Calculated properties

When unstrained CaS (Fm-3m) is measured, the volume is 23.03 Å³/atom (diffraction). Calculations on rock-salt CaS (Fm-3m) (-1.5% biaxial strain in the (001) plane) with PET-OMAD-S+D3(BJ) (machine-learned potential) yield a volume of 20.9 Å³ per atom.
Measurements on Ti (P63/mmc) find a volume of 17.64 Å³/atom (diffraction). With LDA, we obtain for alpha-Ti a volume of 16.1 Å³ per atom.
Calculations on Ta2NbCN2 (P-6m2) with PBE yield a volume of 11.1 Å³ per atom.
With r2SCAN, we obtain for D022 TiAl3 (I4/mmm) a volume of 15.7 Å³ per atom.
Calculations on LiMgPdCd (F-43m) with PBEsol yield a volume of 16.5 Å³ per atom.
When unstrained AuIn2 (Fm-3m) is measured, the volume is 22.91 Å³/atom (diffraction). With r2SCAN, we obtain for blue gold (AuIn2) (-0.8% equibiaxial strain in (001)) a volume of 23.6 Å³ per atom.
Calculations on ZrWN (P4/nmm) with PBE yield a volume of 14.6 Å³ per atom.
In the lab, Cu (Fm-3m) shows a volume of 11.50 Å³/atom (diffraction). With PBEsol, we obtain for Cu (Fm-3m) a volume of 11.3 Å³ per atom.
With PBEsol, we obtain for GeSi2 (I-4m2) a volume of 21.0 Å³ per atom.
In experiments on ZnO (P63mc) at ambient pressure, the volume is 11.80 Å³/atom (diffraction). Calculations on ZnO (F-43m) (at 9 GPa) with r2SCAN yield a volume of 11.3 Å³ per atom.
Experimentally, FeTe2 (Pnnm) has a volume of 21.44 Å³/atom (diffraction). With PET-OMAD-S (machine-learned potential), we obtain for marcasite FeTe2 (Pnnm) a volume of 20.6 Å³ per atom.
Experimentally, Li2Te (Fm-3m) has a volume of 22.93 Å³/atom (diffraction). With PBEsol, we obtain for antifluorite Li2Te a volume of 22.3 Å³ per atom.
With MACE-MPA-0 (machine-learned potential), we obtain for TiMoC (R3m) a volume of 12.5 Å³ per atom.
Experimentally, K2Te (Fm-3m) has a volume of 45.15 Å³/atom (diffraction). With PBEsol+D3(BJ), we obtain for K2Te (Fm-3m) a volume of 41.5 Å³ per atom.
Calculations on SrCa (P4/mmm) with PBEsol yield a volume of 46.0 Å³ per atom.
Calculations on AgAu (P3m1) with PET-OMat-S (machine-learned potential) yield a volume of 17.9 Å³ per atom.